RuHfSr2O6 (C2/m) by PBE -> average volume per atom 13.1 Å3/atom
CsCl-type caesium auride by CHGNet 0.3.0 (machine-learned potential) (remark: without LO-TO splitting) -> top zone-centre optical mode 26 cm-1
Cd6ZnS7 (I-4m2) by PBE (remark: doubtful: it includes the strain energy of another functional's geometry) -> formation energy from the elements -0.66 eV atom⁻¹
Heusler SnMnRu2 by PBEsol (remark: not the ground state) -> mean density of states in a window of roughly ±0.2 eV centred on E_F 0.750 states/eV per atom, average band velocity magnitude at E_F 2.760 10⁵ m/s, spin polarization near the Fermi level 90.19 %, G_H 98.31 GPa, polycrystalline Young's modulus (Hill) 257.2 GPa, single-crystal elastic constant C11 311.6 GPa
Al2GaInO6 (Cm), biaxially strained by +1% in the (001) plane, cell otherwise fixed by MACE-MPA-0 (machine-learned potential) -> energy difference ΔE with respect to the unstrained lattice 2.147 meV per atom, ⟨σ_∥⟩ (tension positive) 3.037 GPa
InCuBr2I2 (P2/m) by MACE-MPA-0+D3(BJ) (machine-learned potential) -> bulk modulus B_0 17 GPa
CdHg4S5 (I-4m2), +4.5% uniaxial strain along [110] by PBE -> average lateral strain -1.871 %
half-Heusler BiCoHf by MACE-MPA-0 (machine-learned potential) -> longitudinal wave velocity of the polycrystalline aggregate 4.272 km/s, polycrystalline shear wave velocity 2.301 km/s, Debye temperature Θ_D from the average sound velocity 282.4 K
HgPb3S2Te2 (P4/mmm) by PBE -> mean density of states in a window of roughly ±0.2 eV centred on E_F 0.330 states/eV per atom
PbSnSiO6 (P2) by LDA -> average Pb-site bond length (4 nearest neighbors) 2.023 Å
KCuH3 (I4/mcm) by r2SCAN (remark: without LO-TO splitting) -> top zone-centre optical mode 1585 cm-1
ordered SbTe0.5Se0.5 (P3m1) by optB88-vdW -> average volume per atom 31.9 Å3/atom
Al3Ga5Se6S2 (P3m1), (0001) in-plane biaxial strain of +2% by HSE06@PBE -> calculated lowest direct band-gap energy E_dir 1.325 eV
GeSb2SeTe3, sheet, +3% biaxial strain in its plane by PBEsol -> mean nearest-neighbor separation 2.946 Å, vertical height h between the lowest and highest atoms 10.32 Å, minimum first-shell distance around Te 2.821 Å, first-shell Te bond distance (max.) 3.224 Å
SnPb3S4 (P4/mmm), (110) in-plane biaxial strain of +1.6% by PBEsol -> energy difference ΔE with respect to the unstrained lattice 6.134 meV per atom, ⟨σ_∥⟩ (tension positive) 2.334 GPa
wurtzite gallium monophosphide (P63mc), uniaxial strain ∥ [11-20]: -0.5% by PBE -> average volume per atom 21.0 Å3/atom [experimental value: unstrained GaP (F-43m): volume 20.24 Å³/atom (diffraction)]
RbCs5Cl6 (P2/m) by PBE -> first-shell ⟨d⟩ at the Cl site 3.789 Å
WTiLi2O6 (R3) by PET-OMAD-S (machine-learned potential) -> average volume per atom 9.9 Å3/atom
PbBrI, ultrathin sheet by revPBE -> calculated lowest direct band-gap energy E_dir 3.171 eV
caesium lead triiodide (CsPbI3) (Pm-3m), at 2 GPa by GW (G0W0 from PBE) -> calculated lowest direct band-gap energy E_dir 1.691 eV
ordered Sc0.25Ga0.75N (Pm) by PBEsol -> average volume per atom 12.1 Å3/atom
ordered Hf0.5Ti0.5O2 (I-4m2), biaxially strained by +2.4% in the (001) plane, cell otherwise fixed by LDA -> wavenumber of the lowest-lying optical phonon at the Brillouin zone centre (negative if imaginary) -188.2 cm-1
Ni3Zn (Pm-3m), on the lattice of Ni3Si by WC -> mean density of states in a window of roughly ±0.2 eV centred on E_F 1.017 states/eV per atom, average band velocity magnitude at E_F 2.544 10⁵ m/s, spin polarization near the Fermi level -30.22 %, maximum local spin moment 0.411 μ_B
Zr2CSi (Pmmn), at 3 GPa by vdW-DF-cx -> calculated band gap 0.00 eV